DFT results

Formula  Space group  Case  measured  Functional  Remark  Result
SrCd<sub>2</sub>Sn<sub>2</sub>  I4/mmm  -  -  PBEsol+D3  -  average DOS within approximately ±0.2 eV of the Fermi level 0.432 states/eV per atom
Al2In2PAs3  C2/m  -  -  DFT-PBEsol  -  minimum optical phonon frequency ω<sub>min</sub> at the Γ point (imaginary modes negative) 61.47 cm^-1
NaRhBr<sub>6</sub>  R-3  -  -  DFT-HSE06  -  minimum optical phonon frequency ω<sub>min</sub> at the Γ point (imaginary modes negative) 39.74 cm^-1
RuNiCuAl<sub>2</sub>  I4mm  uniaxial strain ∥ [110]: +1.2%  -  AM05  -  average DOS within approximately ±0.2 eV of the Fermi level 0.448 states/eV per atom
LaAlGe  P-6m2  -  -  MS1  -  formation energy from the elements -0.74 eV/atom
LaYCu<sub>2</sub>Al<sub>6</sub>  Amm2  -  -  MACE-MPA-0 (machine-learned potential)  -  minimum optical phonon frequency ω<sub>min</sub> at the Γ point (imaginary modes negative) 94.68 cm^-1
ScRuCo<sub>2</sub>C  P4/mmm  -  -  MACE-MPA-0 (machine-learned potential)  -  volume 11.9 Å^3/atom
BaZrO3  R-3c  -  BaZrO3 (cubic perovskite, Pm-3m): highest zone-centre phonon = 516 cm⁻¹ (single crystal, infrared reflectivity with Kramers-Kronig analysis)  PET-OMAD-S (machine-learned potential)  without LO-TO splitting  highest Γ-point phonon frequency 774 cm^-1
zinc-blende BP  F-43m  -2.4% biaxial strain in the (111) plane  -  PET-MAD-S 1.6 (machine-learned potential)  -  E<sub>strained</sub> − E<sub>unstrained</sub> 19.74 meV/atom; mean biaxial stress (tension positive) -11.88 GPa
ScPt  Cmcm  -  -  DFT-HSE06  -  average DOS within approximately ±0.2 eV of the Fermi level 0.526 states/eV per atom; mean Fermi velocity ⟨v<sub>F</sub>⟩ 5.132 10⁵ m/s
RhCo<sub>2</sub>Sn  P4/mmm  -  -  DFT-r2SCAN  -  volume 14.2 Å^3/atom
infinite-layer CaCuO<sub>2</sub>  -  under biaxial strain of +3% in the (100) plane  -  PET-OMAD-S (machine-learned potential)  -  minimum optical phonon frequency ω<sub>min</sub> at the Γ point (imaginary modes negative) 45.90 cm^-1
chalcopyrite AgGaSe<sub>2</sub>  -  pressure: 3 GPa  AgGaSe2 (chalcopyrite, I-42d) at ambient pressure: band gap = 1.83 eV (300 K)  WC  -  calculated E<sub>gap</sub> 0.28 eV
RbNaCu<sub>2</sub>Se<sub>2</sub>  P-3m1  -  -  PET-OMat-S (machine-learned potential)  without LO-TO splitting  highest Γ-point phonon frequency 183 cm^-1
KBC  P-6m2  -  -  DFT-r2SCAN  doubtful  hole eff. mass (directional harmonic avg.) 0.439 m0
NaSbO<sub>2</sub>  C2/c  -  -  TPSS  -  electron band mass 0.47 m0
In<sub>2</sub>TeSe  P4mm  -  -  MACE-MPA-0 (machine-learned potential)  -  minimum optical phonon frequency ω<sub>min</sub> at the Γ point (imaginary modes negative) 28.57 cm^-1
Cr<sub>2</sub>Pt<sub>3</sub>  I4/mmm  -  -  OFR2  -  calculated E<sub>gap</sub> 0.00 eV
orthorhombic HgO  -  under biaxial strain of +1% in the (001) plane  -  G0W0+BSE  -  lowest direct exciton binding energy 0.563 eV
AlAs  -  under biaxial strain of -1% in the (111) plane  unstrained AlAs (sphalerite, F-43m): a = 5.662 Å (298 K); unstrained AlAs (zincblende, F-43m): density = 3.76 g/cm³  DFT-r2SCAN  -  lattice constant a 5.648 Å; density 3.757 g/cm^3; mean nearest-neighbour distance 2.442 Å; minimum first-shell distance around Al 2.442 Å; distance from aluminum to the furthest atom in its first coordination sphere 2.456 Å; relative change in the (111) interplanar spacing 0.494 %
Ba3Mn2O5  Immm  -  -  CHGNet 0.3.0 (machine-learned potential)  not the ground state; doubtful: it relaxed to a cell whose proportions differ from the given one's by over 8%  volume 17.9 Å^3/atom
MgSbSe<sub>2</sub>Br  C2/m  -  -  mTASK  -  calculated E<sub>gap</sub> 2.55 eV
Sc2NiAs  Amm2  -  -  DFT (LDA)  -  volume 16.5 Å^3/atom
Ag<sub>2</sub>CdGeCl<sub>6</sub>  R3  -  -  DFT-PBEsol  -  Debye temperature (elastic) 171.5 K